Simulation summary

At the r2SCAN+SOC level, the (101) surface of Ba5Ca (P4/mmm) (13.7 Å thin film) shows a density of states within about 0.2 eV of the Fermi energy of 1.527 states/eV per atom. At the HSE06 hybrid DFT level, the (100) surface of TaAsO5 (P4/n) (6.6 Å thin film) shows a VBM depth below vacuum of 9.26 eV. At the r2SCAN meta-GGA level, Rb2PdH4 (I4/mmm) shows a volume of 21.3 Å³ per atom. As measured, Rb2PdH4 (P42/mnm) has a volume of 20.60 Å³/atom (diffraction). At the r2SCAN meta-GGA level, the (100) surface of ScGeO (P4/nmm) (9.2 Å thin film) shows an avg. NN distance r_NN of 2.201 Å, a film thickness measured between the outermost atomic centers of 7.470 Å and a minimum distance between any two atoms of 1.992 Å. At the DFT-LDA level, the Vac_{H}⁰ defect (site 1 of 4) in ZnN2H4Te (P21) (simulation box of 32 atoms) shows a calculated HOMO-LUMO energy gap ΔE_HL of 0.521 eV. At the r2SCAN meta-GGA level, the C_{Si} defect in Sc4Si3 (I-43d) (1-in-12 replacement) shows a density of states within about 0.4 eV of the Fermi energy of 0.428 states/eV per atom. According to SevenNet-l3i5 (machine-learned potential), the (10-10) surface of Mg2HfPt3 (P-3m1) (11.8 Å thin film) has a specific surface energy of 1.16 J/m². According to r2SCAN meta-GGA, ZrNiAl-type ScRuSi has a density of states within about 0.2 eV of the Fermi energy of 0.233 states/eV per atom. According to DFT (PBEsol), the (10-10) surface of Y3Cu2In3 (P-62m) (19.4 Å thin film) has a density of states within about 0.2 eV of the Fermi energy of 0.750 states/eV per atom. At the WC level, a neutral vanadium interstitial in Ta2VO6 (P-31m) (relative to the pure elements, supercell of 27 atoms) (remark: doubtful: it includes the strain energy of another functional's geometry) shows a formation energy E_f of 0.49 eV. According to r2SCAN meta-GGA, the Sn_{Ga} defect (site 2 of 3) in In3Ga3N4As2 (P3m1) (1-in-9 replacement) has an a-axis length of 3.615 Å, a unit cell dimension c of 18.37 Å, an avg. dopant–NN distance (3 neighbors) of 2.517 Å and a volumetric strain based on volume per atom of 2.060 %. According to MS-PBEl, the (101) surface of Ti4Fe (I4/m) (11.0 Å film) has a density of states within about 0.2 eV of the Fermi energy of 1.058 states/eV per atom. At the HSE06 hybrid DFT level, the Mo_{Al} defect in scandium aluminate perovskite (1-in-8 replacement) shows an a-axis length of 5.258 Å, a b-axis lattice constant of 7.297 Å, a unit cell dimension c of 4.956 Å, an avg. dopant–NN distance (6 neighbors) of 2.051 Å and a volumetric strain based on volume per atom of 2.797 %. At the BEEF-vdW level, the Au_{Rh} defect (site 2 of 3) in La2Rh4NiAs3 (C222) (1-in-12 replacement) (remark: doubtful: it includes the strain energy of another functional's geometry) shows a substitutional energy of 1.33 eV. At the DFT (PBEsol) level, In5N2P2Sb (I-4m2) shows a formation energy of 0.09 eV/atom. According to DFT (PBEsol), the Ga_{In} defect (site 2 of 4) in Ni6CuIn5 (P-6m2) (1-in-15 replacement) has a substitutional energy of -0.43 eV. At the WC level, Sn3AsTe2 (C2/m) shows a density of states within about 0.2 eV of the Fermi energy of 0.503 states/eV per atom. At the DFT (PBEsol) level, the Vac_{Mg}⁰ defect in Mg2YPd4Sn (R-3m) (relative to the pure elements, supercell of 32 atoms) shows a formation energy E_f of 1.86 eV. According to r2SCAN+D3(BJ), MgBeSe2 (I-42d) has a m_h* (harmonic average over directions) of 0.566 m_e. According to r2SCAN meta-GGA, the (010) surface of V3Mo (Cmcm) (4.2 Å thin film) has a specific surface energy of 2.79 J/m². According to PET-OMAD-S (machine-learned potential), the Ge_{C} defect in silver carbonate (P21/m) (1-in-6 replacement) has a substitutional energy of 0.25 eV. At the WC level, Ca3PClBr2 (P4/mmm) shows a bulk elastic modulus of 41 GPa. At the PBEsol+DMFT level, the (0001) surface of Fe3In (P63/mmc) (8.4 Å thin film) shows a long-time d-shell moment in the paramagnet (maximum over sites) of 2.442 μB and a largest instantaneous d-electron local moment of 2.692 μB. At the SOGGA level, the Ni_{Ge} defect in L12 Fe3Ge (1-in-8 replacement) (remark: doubtful: it includes the strain energy of another functional's geometry) shows a substitutional energy of 0.07 eV. At the HSE06 hybrid DFT level, the (100) surface of In2Ga2AlAs5 (I-4m2) (8.2 Å thin film) shows an avg. NN distance r_NN of 2.486 Å, a film thickness measured between the outermost atomic centers of 7.117 Å and a minimum distance between any two atoms of 2.427 Å. According to DFT-LDA, the (0001) surface of TaSn2 (P6422) (14.8 Å thin film) (remark: doubtful: it includes the strain energy of another functional's geometry) has a specific surface energy of 1.51 J/m². At the DFT-LDA level, the (100) surface of La4Sn2O (I4/mmm) (12.1 Å thin film) (remark: doubtful: it includes the strain energy of another functional's geometry) shows a specific surface energy of 1.01 J/m². According to DFT (PBEsol), Sc6P2As3Sb (C2/m) has a volume of 20.0 Å³ per atom. At the PET-MAD-S 1.6 (machine-learned potential) level, the Mo_{Zr}⁰ defect (site 2 of 2) in Hf2Zr2MoC5 (R3m) (relative to the pure elements, supercell of 30 atoms) shows a formation energy E_f of 2.07 eV. According to HISS, the (110) surface of ZrTi2C3 (I4/mmm) (8.9 Å thin film) (remark: doubtful: it includes the strain energy of another functional's geometry) has a specific surface energy of 1.70 J/m². At the DFT (PBEsol) level, ZrTiFe2 (P4/mmm) (remark: doubtful: the average over energy may be far from the value at the Fermi level itself, and can even change the other way) shows a density of states within about 0.4 eV of the Fermi energy of 0.628 states/eV per atom. At the PBE0 level, Te substituting for Br (1-fold site) in MgInBr3 (Pnma) (4.17% Te) (remark: doubtful) shows a calculated largest gap near E_F of 1.363 eV.